compound	space group	functional	cell volume per atom [Å³ per atom]	experiment
SnNiCuAg	F-43m	DFT-PBE	15.4	-
calcite-type nitrate of soda	-	DFT-PBE	13.1	volume 12.69 Å³/atom (diffraction)
ordered Hf₀.₅Ti₀.₅Si₂	Amm2	DFT-PBEsol	14.9	-
SiC₃	Cm	DFT-r2SCAN	8.5	-
GaAlPN	I212121	DFT-PBE	15.3	-
NbTiSi₂	Immm	PET-OMat-S (machine-learned potential)	15.4	-
ordered CoGe₀.₅Si₀.₅	P2₁	DFT-PBE	11.7	-
MoNb	P2/m	MACE-MPA-0 (machine-learned potential)	16.9	-
ordered Ta₁.₅Nb₀.₅O₅	Cm	DFT (LDA)	13.5	-
Os₂MgLiO₆	R32	AM05	10.1	-
Sb4SeTe5	P2/m	MACE-MPA-0+D3(BJ) (machine-learned potential)	30.6	-
In₄Au	C2/m	DFT-PBEsol	24.0	-
Zn₅MgO₆	P31m	rigid-ion Morse (force field)	11.7	-
ordered Zr₀.₅Ti₀.₅Ge	Amm2	PET-OMAD-S (machine-learned potential)	17.1	-
Mn3Pt	P63/mmc	DFT-r2SCAN	11.6	Mn3Pt (Pm-3m): volume 14.08 Å³/atom (diffraction)
Ta2O5	Pmmn	DFT-r2SCAN	13.9	Ta2O5 (Pmmm): volume 12.73 Å³/atom (diffraction)
rock-salt hafnium mononitride	Fm-3m	DFT-PBE	11.7	volume 11.53 Å³/atom (diffraction)
TiGe₃O₈	Imm2	MACE-MPA-0 (machine-learned potential)	11.4	-
L12 TiZn3	Pm-3m	DFT-PBEsol	14.3	volume 15.20 Å³/atom (diffraction)
MgAl	Pmma	MEAM (force field)	19.9	-
gallium orthophosphate	I-4	MACE-MPA-0 (machine-learned potential)	16.0	GaPO4 (P3121): volume 12.60 Å³/atom (173 K, diffraction)
AlInO₃	R3c	MACE-MPA-0+D3(BJ) (machine-learned potential)	10.3	-
ordered Mg₀.₅Zn₀.₅Se	P3m1	PET-OMat-S (machine-learned potential)	25.3	-
elemental silicon	Cmcm	DFT-PBEsol	20.0	Si (Fd-3m): volume 20.02 Å³/atom (diffraction)